Calculated properties

| Compound | Space group | System | Method | Remark | Result | experiment |
|---|---|---|---|---|---|---|
| CsNaZnS2 | - | (001) slab, about 8 Å thick (on the ordered crystal's own axes) | DFT-PBEsol | - | lattice constant a 7.693 Å; lattice constant b 12.15 Å; mean distance to the nearest neighbour 2.577 Å; height between the outermost atoms 7.129 Å | - |
| monoclinic calcium tungsten oxide | P2/c, no. 13 | - | DFT-PBEsol | - | volume 12.7 Å³/atom | CaWO4 (I41/a): volume = 13.02 Å³/atom (298 K, diffraction) |
| orthorhombic distrontium cerate(100) slab | Pbam, no. 55 | 9.1 Å film | DFT-HSE06 | - | theoretical smallest direct gap 3.419 eV | - |
| rhombohedral Al6Ge5 | R-3c, no. 167 | gold atom occupying a germanium lattice site (6-fold site), 1 in 20 | rMS-RPBEl | doubtful: it includes the strain energy of another functional's geometry | substitution energy -0.27 eV | - |
| rhombohedral InAlO3(11-20) slab | R3c, no. 161 | 10.3 Å film | DFT-PBEsol | - | electron affinity 4.79 eV | - |
| tetragonal AgSn(110) slab | I4/m, no. 87 | 22.5 Å film | mTASK | - | work function 3.86 eV | - |
| orthorhombic calcium metagermanate perovskite | - | zinc atom occupying a calcium lattice site, 12.5% Zn | DFT-HSE06 | - | lattice constant a 5.255 Å; lattice constant b 7.444 Å; lattice constant c 5.221 Å; mean distance from the doped site to its 8 nearest neighbours 2.435 Å; change in volume per atom -1.115 % | - |
| hexagonal CaGaAsO | P63mc, no. 186 | - | DFT-HSE06 | doubtful: two programs disagree under PBEsol | mean electron effective mass 0.28 m_e | - |
| tetragonal PdRh2S4 | I41/amd, no. 141 | neutral vacant rhodium site, 28-atom cell | DFT-HSE06 | - | density of states within about 0.4 eV of the Fermi level 0.406 states/eV per atom | - |
| Ga2AlAsSb2 | Cm | Mg substituting for Al, 1 in 6 | DFT-r2SCAN | - | lattice constant a 14.08 Å; lattice constant b 4.229 Å; lattice constant c 6.018 Å; mean distance from the doped site to its 4 nearest neighbours 2.693 Å; change in volume per atom 0.628 % | - |
| Ag4Cu5 | P3m1 | - | EAM (force field) | - | shear modulus (Hill average) 30.83 GPa; Young's modulus (Hill average) 84.67 GPa; elastic constant C11 161.4 GPa; elastic constant C12 86.29 GPa; elastic constant C13 81.49 GPa; elastic constant C33 180.1 GPa | - |
| orthorhombic strontium molybdate | Cmcm, no. 63 | - | DFT-HSE06 | - | lattice constant a 7.687 Å; lattice constant b 6.846 Å; lattice constant c 7.683 Å; density 4.067 g/cm³; mean distance to the nearest neighbour 1.880 Å; shortest distance between two atoms 1.754 Å | SrMoO4 (I41/a): density = 4.662 g/cm³ (298 K) |